Calculated properties

At the PBE0 level, rock-salt LaTe (space group #225) shows an isotropic shear modulus of 21.7 GPa, an isotropic Young's modulus of 58.1 GPa, an isotropic Poisson's ratio of 0.341, an elastic constant C11 of 153 GPa, an elastic constant C12 of 15.4 GPa and an elastic constant C13 of 15.4 GPa.
At the r2SCAN+rVV10 level, monoclinic Ga2O3 shows an isotropic shear modulus of 79.9 GPa, an isotropic Young's modulus of 210 GPa, an isotropic Poisson's ratio of 0.312, an elastic constant C11 of 246 GPa, an elastic constant C12 of 127 GPa and an elastic constant C13 of 143 GPa. Experimentally, it has a shear modulus of 88 GPa (β, single crystal), a Young's modulus of 261 GPa (β, single crystal, nanomechanical resonators) and a Poisson's ratio of 0.295 (β, 298 K, Voigt average of measured single-crystal stiffnesses).
At the vdW-DF3-opt2 level, rock-salt ZrC shows an isotropic shear modulus of 168 GPa, an isotropic Young's modulus of 406 GPa, an isotropic Poisson's ratio of 0.207, an elastic constant C11 of 488 GPa, an elastic constant C12 of 102 GPa and an elastic constant C13 of 102 GPa. In the lab, ZrC (Fm-3m) shows a shear modulus of 170 GPa (cubic, 293 K, polycrystal average from single-crystal data), a Young's modulus of 400 GPa (298 K), a Poisson's ratio of 0.19 (cubic), a C11 of 472 GPa (rock salt, single crystal) and a C12 of 98.7 GPa (cubic, single crystal, 298 K).
At the vdW-DF3-opt2 level, matlockite-type BaClF (space group P4/nmm) shows an isotropic shear modulus of 21.2 GPa, an isotropic Young's modulus of 55.5 GPa, an isotropic Poisson's ratio of 0.308, an elastic constant C11 of 78.0 GPa, an elastic constant C12 of 27.9 GPa and an elastic constant C13 of 38.3 GPa. Measurements on it find a C11 of 71.9 GPa (sound velocities), a C12 of 28.2 GPa (sound velocities) and a C13 of 31.9 GPa (sound velocities).
According to r2SCAN, KF (space group Fm-3m) has an isotropic shear modulus of 18.1 GPa, an isotropic Young's modulus of 46.3 GPa, an isotropic Poisson's ratio of 0.279, an elastic constant C11 of 76.7 GPa, an elastic constant C12 of 14.2 GPa and an elastic constant C13 of 14.2 GPa. As measured, it has a shear modulus of 17 GPa (rocksalt), a Young's modulus of 41 GPa, a Poisson's ratio of 0.274 (298 K), a C11 of 65.6 GPa (single crystal, 300 K) and a C12 of 14.6 GPa (single crystal, 300 K).
At the r2SCAN0 level, K2NiF4-type Sr2RuO4 shows an isotropic shear modulus of 82.2 GPa, an isotropic Young's modulus of 209 GPa, an isotropic Poisson's ratio of 0.273, an elastic constant C11 of 328 GPa, an elastic constant C12 of 77.8 GPa and an elastic constant C13 of 74.6 GPa. When it is measured, the shear modulus is 66.8 GPa (a Voigt average, at room temperature, from the elastic constants, on a single crystal), the C11 is 235 GPa (single crystal, 4 K, pulse-echo ultrasound), the C12 is 106 GPa (single crystal, 300 K, resonant ultrasound spectroscopy) and the C13 is 85 GPa (tetragonal layered perovskite, single crystal, 4 K, resonant ultrasound spectroscopy).
At the AM05 level, Ti2AlN MAX phase shows an isotropic shear modulus of 126 GPa, an isotropic Young's modulus of 303 GPa, an isotropic Poisson's ratio of 0.198, an elastic constant C11 of 333 GPa, an elastic constant C12 of 73.8 GPa and an elastic constant C13 of 95.8 GPa. Measurements on Ti2AlN (P63/mmc) find a shear modulus of 112 GPa (ultrasonic pulse echo), a Young's modulus of 285 GPa (211 MAX phase) and a Poisson's ratio of 0.18 (MAX phase, hexagonal).
According to r2SCANh, phenacite (Be2SiO4) has an isotropic shear modulus of 106 GPa, an isotropic Young's modulus of 269 GPa, an isotropic Poisson's ratio of 0.269, an elastic constant C11 of 341 GPa, an elastic constant C12 of 144 GPa and an elastic constant C13 of 92.8 GPa. Experiment gives it a shear modulus of 98.9 GPa (isotropic average of measured elastic constants), a C11 of 341.9 GPa, a C12 of 148 GPa and a C13 of 136 GPa.
At the MS2 level, chalcopyrite ZnSnAs2 (space group #122) shows an isotropic shear modulus of 33.6 GPa, an isotropic Young's modulus of 85.1 GPa, an isotropic Poisson's ratio of 0.266, an elastic constant C11 of 89.3 GPa, an elastic constant C12 of 46.3 GPa and an elastic constant C13 of 45.8 GPa. Experimentally, ZnSnAs2 (I-42d) has a Young's modulus of 98 GPa.
At the PBE+D3 level, perovskite EuTiO3 (space group #221) shows an isotropic shear modulus of 105 GPa, an isotropic Young's modulus of 265 GPa, an isotropic Poisson's ratio of 0.261, an elastic constant C11 of 349 GPa, an elastic constant C12 of 103 GPa and an elastic constant C13 of 103 GPa. Experiment gives it a Young's modulus of 280 GPa (from the resonant ultrasound elastic moduli of Li et al.), a C11 of 307.2 GPa (cubic perovskite, single crystal, 288 K, resonant ultrasound spectroscopy) and a C12 of 107.1 GPa (at 288 K, by resonant ultrasound spectroscopy, on a single crystal).
According to r2SCANh, rock-salt NaF (space group Fm-3m) has an isotropic shear modulus of 36.1 GPa, an isotropic Young's modulus of 89.1 GPa, an isotropic Poisson's ratio of 0.232, an elastic constant C11 of 121 GPa, an elastic constant C12 of 22.8 GPa and an elastic constant C13 of 22.8 GPa. When NaF (Fm-3m) is measured, the shear modulus is 30.7 GPa, the Young's modulus is 77 GPa (cubic, 293 K, polycrystal average from single-crystal data), the Poisson's ratio is 0.234 (298.15 K), the C11 is 97 GPa (NaCl type, single crystal, 300 K) and the C12 is 24.3 GPa (300 K).
According to HSEsol, huntite-type YAl3(BO3)4 has an isotropic shear modulus of 91.2 GPa, an isotropic Young's modulus of 239 GPa, an isotropic Poisson's ratio of 0.312, an elastic constant C11 of 428 GPa, an elastic constant C12 of 224 GPa and an elastic constant C13 of 104 GPa. In experiments on YAl3(BO3)4 (R32), the C11 is 404.7 GPa (295 K, ultrasonic pulse-echo), the C12 is 211.4 GPa (295 K, ultrasonic pulse-echo) and the C13 is 97.5 GPa (295 K, ultrasonic pulse-echo).
According to vdW-DF-cx, TmPO4 (space group #141) has an isotropic shear modulus of 72.1 GPa, an isotropic Young's modulus of 188 GPa, an isotropic Poisson's ratio of 0.304, an elastic constant C11 of 304 GPa, an elastic constant C12 of 33.4 GPa and an elastic constant C13 of 102 GPa. As measured, it has a Young's modulus of 162 GPa (polycrystal, 98% dense) and a Poisson's ratio of 0.303 (polycrystal, 98% dense).
At the revTPSS level, hauerite (MnS2) (space group #205) shows an isotropic shear modulus of 38.3 GPa, an isotropic Young's modulus of 93.7 GPa, an isotropic Poisson's ratio of 0.225, an elastic constant C11 of 116 GPa, an elastic constant C12 of 27.2 GPa and an elastic constant C13 of 27.2 GPa.
According to PBE, defect stannite HgIn2Te4 has an isotropic shear modulus of 12.2 GPa, an isotropic Young's modulus of 30.9 GPa, an isotropic Poisson's ratio of 0.263, an elastic constant C11 of 33.2 GPa, an elastic constant C12 of 20.5 GPa and an elastic constant C13 of 14.8 GPa. In experiments on it, the C11 is 43.1 GPa (defect stannite, single crystal, 77 K, ultrasonic), the C12 is 25.4 GPa (defect stannite, single crystal, 77 K, ultrasonic) and the C13 is 21.8 GPa (defect stannite, single crystal, ultrasonic pulse superposition).
At the PBE0 level, hcp Ru (space group P63/mmc) shows an isotropic shear modulus of 240 GPa, an isotropic Young's modulus of 593 GPa, an isotropic Poisson's ratio of 0.233, an elastic constant C11 of 682 GPa, an elastic constant C12 of 202 GPa and an elastic constant C13 of 203 GPa. As measured, it has a shear modulus of 172 GPa, a Young's modulus of 411.88 GPa, a Poisson's ratio of 0.25 (hcp), a C11 of 564 GPa (single crystal, 295 K, picosecond acoustics), a C12 of 187.4 GPa (hexagonal, single crystal, 293 K, ultrasonic) and a C13 of 167.4 GPa (hexagonal, single crystal, 293 K, ultrasonic).
At the AM05 level, BaMgF4 (space group #36) shows an isotropic shear modulus of 29.5 GPa, an isotropic Young's modulus of 75.7 GPa, an isotropic Poisson's ratio of 0.284, an elastic constant C11 of 133 GPa, an elastic constant C12 of 33.9 GPa and an elastic constant C13 of 62.7 GPa. Measurements on it find a shear modulus of 33.18 GPa (orthorhombic, 293 K, Hill average of single-crystal constants, ultrasonic pulse) and a Poisson's ratio of 0.269 (orthorhombic, 293 K, Hill average of single-crystal constants, ultrasonic pulse).
According to SCAN, euclase (BeAlSiO4(OH)) has an isotropic shear modulus of 102 GPa, an isotropic Young's modulus of 251 GPa, an isotropic Poisson's ratio of 0.237, an elastic constant C11 of 300 GPa, an elastic constant C12 of 89.7 GPa and an elastic constant C13 of 108 GPa.
According to HSEsol, YCrO4 (space group #141) has an isotropic shear modulus of 53.4 GPa, an isotropic Young's modulus of 143 GPa, an isotropic Poisson's ratio of 0.335, an elastic constant C11 of 242 GPa, an elastic constant C12 of 60.1 GPa and an elastic constant C13 of 93.9 GPa.
According to r2SCAN+rVV10, tetragonal ZnF2 has an isotropic shear modulus of 33.0 GPa, an isotropic Young's modulus of 90.6 GPa, an isotropic Poisson's ratio of 0.374, an elastic constant C11 of 129 GPa, an elastic constant C12 of 114 GPa and an elastic constant C13 of 101 GPa. Measurements on ZnF2 (P42/mnm) find a shear modulus of 39.4 GPa, a Poisson's ratio of 0.334 (rutile, 296 K, Hill average from single-crystal elastic constants, ultrasonic pulse), a C11 of 125.5 GPa, a C12 of 91.8 GPa and a C13 of 83 GPa.
At the r2SCAN+rVV10 level, CoF2 (space group P42/mnm) shows an isotropic shear modulus of 34.8 GPa, an isotropic Young's modulus of 95.3 GPa, an isotropic Poisson's ratio of 0.371, an elastic constant C11 of 134 GPa, an elastic constant C12 of 117 GPa and an elastic constant C13 of 102 GPa. As measured, it has a shear modulus of 39.2 GPa (single crystal, Voigt-Reuss-Hill average of measured single-crystal constants) and a Poisson's ratio of 0.347 (rutile, 298 K, Hill average from single-crystal elastic constants, ultrasonic pulse).
At the HSE06 level, CdSb (space group #61) shows an isotropic shear modulus of 22.5 GPa, an isotropic Young's modulus of 57.8 GPa, an isotropic Poisson's ratio of 0.285, an elastic constant C11 of 69.2 GPa, an elastic constant C12 of 32.9 GPa and an elastic constant C13 of 26.3 GPa.
At the vdW-DF-cx level, orthorhombic SmAlO3 shows an isotropic shear modulus of 119 GPa, an isotropic Young's modulus of 296 GPa, an isotropic Poisson's ratio of 0.244, an elastic constant C11 of 301 GPa, an elastic constant C12 of 103 GPa and an elastic constant C13 of 116 GPa. Measurements on it find a shear modulus of 123 GPa (perovskite, isotropic aggregate value).
According to r2SCAN+rVV10, sylvanite AgAuTe4 has an isotropic shear modulus of 21.0 GPa, an isotropic Young's modulus of 52.8 GPa, an isotropic Poisson's ratio of 0.257, an elastic constant C11 of 64.9 GPa, an elastic constant C12 of 27.8 GPa and an elastic constant C13 of 24.2 GPa.
At the revPBE+D3 level, Ba (space group #229) shows an isotropic shear modulus of 6.08 GPa, an isotropic Young's modulus of 14.7 GPa, an isotropic Poisson's ratio of 0.211, an elastic constant C11 of 11.9 GPa, an elastic constant C12 of 6.8 GPa and an elastic constant C13 of 6.8 GPa. Experimentally, Ba (Im-3m) has a shear modulus of 5 GPa, a Young's modulus of 12.7 GPa (293 K, low reliability), a Poisson's ratio of 0.28 (A2, 298 K), a C11 of 12.6 GPa (single crystal) and a C12 of 8 GPa (single crystal).
According to PBE, ceria (CeO2) (space group #225) has an isotropic shear modulus of 70.2 GPa, an isotropic Young's modulus of 186 GPa, an isotropic Poisson's ratio of 0.322, an elastic constant C11 of 332 GPa, an elastic constant C12 of 94.7 GPa and an elastic constant C13 of 94.7 GPa. In the lab, it shows a shear modulus of 82.7 GPa (cubic fluorite, ceramic, ultrasonic shear sound speed and XRD density), a Young's modulus of 200 GPa (ceramic, 297 K), a Poisson's ratio of 0.3 (fluorite, 298 K), a C11 of 403 GPa (Brillouin scattering) and a C12 of 105 GPa (fluorite, single crystal, 298 K).
According to rev-vdW-DF2, rock-salt BaSe (space group Fm-3m) has an isotropic shear modulus of 22.6 GPa, an isotropic Young's modulus of 56.8 GPa, an isotropic Poisson's ratio of 0.257, an elastic constant C11 of 92.4 GPa, an elastic constant C12 of 12.4 GPa and an elastic constant C13 of 12.4 GPa.
According to HSEsol, B2 RuAl (space group #221) has an isotropic shear modulus of 122 GPa, an isotropic Young's modulus of 313 GPa, an isotropic Poisson's ratio of 0.280, an elastic constant C11 of 375 GPa, an elastic constant C12 of 167 GPa and an elastic constant C13 of 167 GPa. In experiments on it, the shear modulus is 106 GPa (polycrystal, experimental column of Table 8), the Young's modulus is 271 GPa (polycrystal, experimental column of Table 8) and the Poisson's ratio is 0.28 (polycrystal, experimental column of Table 8).
At the HSE06+D3 level, bcc V shows an isotropic shear modulus of 27.8 GPa, an isotropic Young's modulus of 79.8 GPa, an isotropic Poisson's ratio of 0.435, an elastic constant C11 of 312 GPa, an elastic constant C12 of 152 GPa and an elastic constant C13 of 152 GPa. Experiment gives it a shear modulus of 47 GPa (bcc), a Young's modulus of 133 GPa (293 K), a Poisson's ratio of 0.36 (293 K), a C11 of 228 GPa (cubic, single crystal, 293 K) and a C12 of 120.17 GPa (single crystal, 300 K, adiabatic).
At the r2SCAN level, lacunar spinel GaV4S8 (space group #216) shows an isotropic shear modulus of 50.4 GPa, an isotropic Young's modulus of 125 GPa, an isotropic Poisson's ratio of 0.244, an elastic constant C11 of 138 GPa, an elastic constant C12 of 53.9 GPa and an elastic constant C13 of 53.9 GPa.
According to revTPSS, BGO (Bi4Ge3O12) has an isotropic shear modulus of 42.3 GPa, an isotropic Young's modulus of 100 GPa, an isotropic Poisson's ratio of 0.182, an elastic constant C11 of 112 GPa, an elastic constant C12 of 22.9 GPa and an elastic constant C13 of 22.9 GPa. In experiments on it, the C11 is 115.8 GPa (single crystal, 298 K) and the C12 is 27 GPa (single crystal, 298 K).
At the revPBE+D3 level, CsCl-type CsBr (space group #221) shows an isotropic shear modulus of 7.56 GPa, an isotropic Young's modulus of 18.8 GPa, an isotropic Poisson's ratio of 0.240, an elastic constant C11 of 26.2 GPa, an elastic constant C12 of 4.9 GPa and an elastic constant C13 of 4.9 GPa. When CsBr (Pm-3m) is measured, the shear modulus is 8.8 GPa (cubic, 293 K, polycrystal average from single-crystal data), the Young's modulus is 22.2 GPa (polycrystal, 300 K, Hill average computed from single-crystal elastic constants), the Poisson's ratio is 0.259 (polycrystal, 300 K, Hill average computed from single-crystal elastic constants), the C11 is 34.4 GPa (at 4.2 K, on a single crystal) and the C12 is 7.8 GPa (300 K).